Formula	Symmetry	Functional	Result	expt.
VNbCrO₆	#7	HSE06	theoretical band-gap energy 2.61 eV	-
RbOH	#36	HSE06	net spin moment 0.00 μB per atom	-
Mn₂Ca₃O₇	#36	r2SCAN	heat of formation -2.74 eV per atom	-
Ti₃P	#223	r2SCAN	heat of formation -0.61 eV per atom	-
VMn₂NiO₆	#146	r²SCAN+rVV10	cell volume per atom 9.6 Å3/atom	-
LuBa₂O₃F	#129	HSEsol	theoretical band-gap energy 4.86 eV	-
As2Te3	Pmn21	rev-vdW-DF2	calculated density 5.24 g/cm³	As2Te3 (monoclinic, C2/m): density 6.25 g/cm³
TcKAs	#129	r²SCAN+rVV10	calculated density 5.04 g/cm³; formation energy ΔEcp relative to the most competing phases 89 meV per atom; crystal binding energy relative to isolated atoms 3.85 eV per atom; total DOS at the Fermi energy 0.32 per eV per atom	-
VAl₂O₄	#74	r²SCAN+U	net spin moment 0.00 μB per atom	-
MnAgF₃	#62	r²SCAN+rVV10	largest atom-resolved magnetic moment 4.20 Bohr magnetons; saturation magnetic polarisation Js 0.00 T; energy gain of the FM state over the most stable alternative spin configuration -40 meV per magnetic atom	-
LiScSi	F-43m	HSE06	theoretical minimum direct band gap 1.26 eV	-
UO₃H	#33	r²SCAN+rVV10	heat of formation -2.73 eV per atom	-
SiH₅F₃	#1	r²SCAN+D3	cell volume per atom 11.7 Å3/atom	-
MgRhGa	P4/nmm	r2SCAN	calculated density 6.27 g/cm³; formation energy ΔEcp relative to the most competing phases 23 meV per atom; crystal binding energy relative to isolated atoms 3.90 eV per atom; total DOS at the Fermi energy 0.23 per eV per atom	-
CO₂-I	-	r²SCAN+D4	cell volume per atom 13.9 Å3/atom	volume 14.82 Å³/atom (150 K, diffraction)
SrYMnFeO6	Pc	r²SCAN+U	largest atom-resolved magnetic moment 3.91 Bohr magnetons; saturation magnetic polarisation Js 0.00 T; energy gain of the FM state over the most stable alternative spin configuration -5 meV per magnetic atom	-
Sb₂O₃	#164	PBE	calculated density 3.82 g/cm³; formation energy ΔEcp relative to the most competing phases 18 meV per atom; crystal binding energy relative to isolated atoms 4.22 eV per atom	Sb2O3 (phase not stated): density 5.5 g/cm³, cohesive energy 4.0547 eV per atom (0 K)
KBe2F5	C2	r2SCAN	heat of formation -3.43 eV per atom	-
FeYAsN	#63	the learned potential PET-OMATPES, at its own relaxed structure and not DFT's	MLIP-relaxed volume 15.68 Å3/atom; formation energy from a machine learning potential at its own optimized geometries -0.859 eV per atom; energy relative to competing phases from a machine-learning potential at its own optimized geometries 187 meV per atom	-
Fr2PdBr4	P42/mnm	the RPA on the volume (on PBEsol's orbitals)	volume in the random-phase approximation 42.28 Å3/atom	-
Al₂ScLi	#225	PBE	net spin moment 0.00 μB per atom	-
Al₂ThLa	#59	r2SCAN	largest atom-resolved magnetic moment 0.17 Bohr magnetons; saturation magnetic polarisation Js 0.03 T; Fermi-level spin polarization magnitude 28 %; energy gain of the FM state over the most stable alternative spin configuration 10 meV per magnetic atom	-
ReNaO₄	#216	PBE	incompressibility 14 GPa	-
ZnLiHB₂O₅	#1	r2SCAN	cell volume per atom 9.8 Å3/atom	-